First-principles data

compound & space group & case & theory & remark & result & experiment \\
\hline
Rb3TaSeTe3 & R3m & on the lattice of K3TaSeTe3 & PET-OMat-S (machine-learned potential) & - & c$_{11}$ 21.41 GPa; c$_{12}$ 15.14 GPa; c$_{13}$ 12.13 GPa; c$_{33}$ 33.57 GPa; c$_{44}$ 5.62 GPa & - \\
Al1 Ga2 N3 & P$\bar{3}$m1 & - & HSE06 & - & calculated direct band gap 3.055 eV & Al1 Ga2 N3 (alloy, P63mc): band gap = 4.09 eV (film, photoluminescence peak) \\
Ca1 O6 Pb2 Ti1 & P4mm & - & LDA+U & - & mean atomic volume 13.4 A^3/atom & - \\
Co3 Ge1 Ni3 Si5 & Pmm2 & ε$_{biax}$ = -0.5% in the (001) plane & PBEsol & - & maximum first-shell Ge–neighbour separation r$_{max}$ 2.849 angstrom; lattice strain Δd/d$_{0}$ of the (001) planes 0.313 % & - \\
C4 Cr2 Ta1 Zr1 & P2/m & constrained to the Cr$_{2}$TaNbC$_{4}$ lattice & vdW-DF2 & - & DOS within ~0.2 eV of E$_{F}$ 0.627 states/eV per atom; DOS spin polarization near E$_{F}$ 44.47 %; maximum local spin moment 1.847 μ_B & - \\
Al3 P4 S12 Sc1 Se4 & P1 & - & PBEsol & - & heat of formation -0.58 eV per atom & - \\
chalcopyrite-type CuPN$_{2}$ & - & - & r2SCAN & - & mean atomic volume 9.5 A^3/atom & - \\
Al2 Ir2 Ni1 Ru3 & P4/mmm & - & r2SCAN & - & DOS within ~0.2 eV of E$_{F}$ 0.660 states/eV per atom & - \\
P1 S2 & P$\bar{3}$m1 & - & r2SCAN+D3(BJ) & - & calculated electronic band gap 0.00 eV & - \\
Al1 Ni12 Si3 & P4/mmm & ε_[001] = +4.5%, uniaxial & AM05 & - & calculated electronic band gap 0.00 eV & - \\
ScTiPd6 & P4/mmm & +2% biaxial strain in the (001) plane, other dimensions held & r2SCAN & - & average nearest-neighbor distance 2.781 angstrom; minimum first-shell distance around Ti 2.762 angstrom; maximum first-shell Ti–neighbour separation r$_{max}$ 2.840 angstrom & - \\
Pd1 Si1 & P6$_{3}$/mmc & pressurized to 3 GPa & revTPSS & - & DOS within ~0.2 eV of E$_{F}$ 0.372 states/eV per atom; mean carrier speed at the Fermi energy 8.399 10⁵ m/s; enthalpy difference with respect to the Pnma structure 207.2 meV per atom & - \\
Cr1 Mo4 Nb1 & Cmmm & - & HSE06 & - & heat of formation 0.19 eV per atom & - \\
O4 Pb1 Sn1 Sr1 & Cmcm & constrained to the SrCaSnO$_{4}$ lattice & evGW0@PBEsol & - & calculated electronic band gap 3.91 eV & - \\
Ag1 B1 C4 P4 & P$\bar{4}$3m & - & HSE06 & - & calculated direct band gap 4.126 eV; median optical transition energy 6.053 eV & - \\
CaIrPd & Imma & on the lattice of CaIrNi & r2SCAN & - & average nearest-neighbor distance 2.734 angstrom; average nearest-neighbor distance at the 6-coordinate Pd site 2.589 angstrom & - \\
CHF$_{3}$ & P6$_{3}$ & pressurized to 3 GPa & HSE06+D3 & - & calculated direct band gap 12.12 eV & - \\
Co1 Zn5 Zr1 & P4/mmm & - & PBEsol & - & mean atomic volume 15.3 A^3/atom & - \\
Co2 Mn1 Ta1 & P4/mmm & 120° spiral magnetic order & PBEsol & - & mean atomic volume 11.9 A^3/atom & - \\
Ag1 Al2 S4 & P$\bar{4}$2m & - & LDA & - & DOS within ~0.2 eV of E$_{F}$ 0.535 states/eV per atom; G$_{H}$ 16.87 GPa; Young's modulus (Voigt–Reuss–Hill average) 45.46 GPa; c$_{11}$ 68.70 GPa; c$_{12}$ 55.38 GPa; c$_{13}$ 33.26 GPa & - \\
Co3 Mo1 Ru4 & Cmm2 & pressurized to 1.5 GPa & PBEsol & - & DOS within ~0.2 eV of E$_{F}$ 1.156 states/eV per atom; DOS spin polarization near E$_{F}$ 3.65 %; maximum local spin moment 0.545 μ_B & - \\
Cl2 Pt1 S1 & P$\bar{1}$ & (100) in-plane biaxial strain of +2.4%, no out-of-plane cell relaxation & vdW-DF-C09 & doubtful: it relaxed to a cell whose proportions differ from the given one's by over 8% & calculated direct band gap 1.410 eV & - \\
Nb3Ti2Mo2 & R-3m & on the lattice of Nb3W2Mo2 & PBEsol & - & DOS within ~0.2 eV of E$_{F}$ 1.174 states/eV per atom & - \\
Cd1 In1 Li1 Se3 & Cm & ε$_{biax}$ = +1% in the (010) plane & HSE06 & - & calculated direct band gap 1.958 eV; orientationally averaged effective hole mass (harmonic average) 0.460 m_0; E$_{strain}$ 1.116 meV per atom; average in-plane normal stress (+ tensile, − compressive) 0.654 GPa & - \\